When NaLuF4 in C2/m is calculated with r2SCAN, the heat of formation is -3.9 eV atom⁻¹.
When orthorhombic MgTa$_2$O$_4$ in No. 60 is calculated with r2SCAN, the crystallographic density D$_x$ is 9.62 g/cc and the crystal binding energy relative to isolated atoms is 6.86 eV atom⁻¹.
When monoclinic Ca$_2$PbGeTe$_4$ in No. 8 is calculated with HSE06, the calculated E$_g$ (direct) is 1.49 eV.
When hexagonal LiSm$_3$SiSe$_4$S$_3$ in No. 173 is calculated with HSE06 (remark: 4f levels left out), the calculated E$_g$ is 2.4 eV.
We ran r2SCAN+U on paramontroseite VO$_2$ (temperature: 300) (remark: without scattering by spins) and found that its r2SCAN+U Boltzmann-transport lattice thermal conductivity κ$_l$ along the highest-κ direction at 300 K is 17.08 W/m·K, its average lattice thermal conductivity of the isotopically pure crystal at 300 K (BTE, r2SCAN+U) is 11.68 W/m·K, its a-axis lattice thermal conductivity κ$_{lat}$ at 300 K (r2SCAN+U, phonon BTE) is 9.95 W/m·K, its b-axis lattice thermal conductivity κ$_l$ at T = 300 K from Boltzmann transport theory at the r²SCAN+U level is 17.08 W/m·K and its c-axis lattice thermal conductivity at 300 K from the Boltzmann transport equation with r2SCAN+U is 7.99 W/m·K. Measurements on VO2 (P21/c) find a thermal conductivity of 3.5 W/(m K) (polycrystal, 99% dense, 295 K, laser flash).
We ran r2SCAN on ZrO2 in Pbca (remark: with a line 78% as strong at 292 cm⁻¹) and found that its dominant Raman peak position (120–400 cm⁻¹ window) is 200 cm-1.
We ran r2SCAN+rVV10 on tetragonal LiInSe$_2$ in No. 141 and found that its magnetization M is 0.0 μB/atom.
When rhombohedral Ba$_3$La$_2$Ge$_2$S$_4$ in No. 166 is calculated with r2SCAN+rVV10, from the optical spectrum, the free-carrier plasma energy is 2.23 eV.
When Al2TeSe4 in I4/m is calculated with r2SCAN+rVV10, the volume is 26 Å^3/atom.
When antiperovskite Mg$_3$SbN is calculated with r2SCAN, the volume is 16 Å^3/atom.
When La₅AuTe₄(1 1 2) in I4/mmm is calculated with r2SCAN, the work function φ is 2.8 eV.
When Li7NbO6 in R3 is calculated with HSE06, the lattice thermal conductivity κ$_a$ at 300 K (Boltzmann transport, HSE06 hybrid functional) is 3.05 W/m·K, the phononic thermal conductivity κ$_{ph}$ parallel to the crystallographic b axis at 300 K from the BTE at the HSE06 level is 3.05 W/m·K, the HSE06 lattice thermal conductivity κ$_{lat}$ in the c direction at 300 K from the phonon Boltzmann equation is 4.22 W/m·K, the thermal-conductivity-weighted median phonon mean free path at 300 K from HSE06 BTE calculations is 16.9 nm, the isotropic average of κ$_l$ at 300 K in the absence of isotopic disorder (HSE06 Boltzmann transport calculation) is 3.45 W/m·K and the Γ$_{4ph}$/Γ$_{total}$ of heat-carrying phonons (HSE06, 300 K) is 9 %.
We ran Boltzmann equation in r2SCAN+rVV10 on orthorhombic Cs$_2$NaInSb$_2$ in No. 72 (temperature: 300) and found that its r²SCAN+rVV10 κ$_l$,avg at T = 300 K is 1.2 W/m·K, its smallest principal value of the lattice thermal conductivity tensor at 300 K from the Boltzmann transport equation with r²SCAN is 0.61 W/m·K, its ratio of maximum to minimum directional lattice thermal conductivity at 300 K from the Boltzmann transport equation with the r2SCAN functional is 2.78, its average phonon linewidth-to-frequency ratio at 300 K from the Boltzmann transport equation with r2SCAN is 1.95 % and its ratio of coherence conductivity κ$_c$ to total lattice thermal conductivity κ$_L$ at 300 K (BTE with the r2SCAN functional) is 5.42 %.
When orthorhombic BaPt$_3$Zn$_2$ in No. 63 is calculated with optB86b-vdW, the volume is 20 Å^3/atom.
We ran PBEsol on Os4Si3 in Pnma and found that its heat of formation is -0.3 eV atom⁻¹.
We ran r2SCAN+rVV10 on ferroelectric NaNO$_2$ and found that its bulk modulus B$_0$ is 33 GPa. Experiment gives it a bulk modulus of 21.9 GPa (single crystal, X-ray diffraction in a diamond anvil cell).
We ran r2SCAN+U on orthorhombic CuPtO$_2$ in No. 47 and found that its volume is 12 Å^3/atom.
We ran r2SCAN+rVV10 on hexagonal ZrI$_2$ in No. 194 and found that its shear modulus G is 20 GPa and its elastic modulus (E) is 50 GPa.
We ran r2SCAN on BiSb7O19 in Pc and found that its crystallographic density D$_x$ is 7.06 g/cc, its E$_{compound}$ − E$_{competing}$ phases is 13 meV per atom and its crystal binding energy relative to isolated atoms is 4.17 eV atom⁻¹.
We ran G0W0 from r2SCAN on coesite (SiO$_2$) and found that its calculated lowest direct G₀W₀ quasiparticle gap including SOC is 9.75 eV and its calculated offset of the smallest direct gap above the band gap in G0W0 with SOC is 0.21 eV.
When orthorhombic ScAsO$_4$ in No. 65 is calculated with DD-r2SCANH with spin-orbit coupling, the smallest vertical gap relative to the band gap E$_g$, both from DD-r2SCANH is 0.00 eV.
We ran HSE06 on trigonal ZnGaGeCON in No. 156 and found that its volume is 12 Å^3/atom.
We ran r2SCAN on cubic Si$_{16}$C$_{15}$N in No. 217 and found that its polarization contrast in reflectance at 633 nm is 0 points, its mean interband contribution to Im ε between 800 and 2500 nm is 0.2, its spectrally averaged (700–1350 nm) volume-normalised absorption of a small nanosphere in water is 16.7 μm² per μm³ and its spectrally averaged (400–700 nm) volume-normalised absorption of a small nanosphere in water is 0.8 μm² per μm³.
We ran PBEsol, from the optical spectrum on trigonal Co$_3$GeSi$_5$ in No. 156 (wavelength: 555, thickness: 10) and found that its free-carrier plasma energy is 6.02 eV.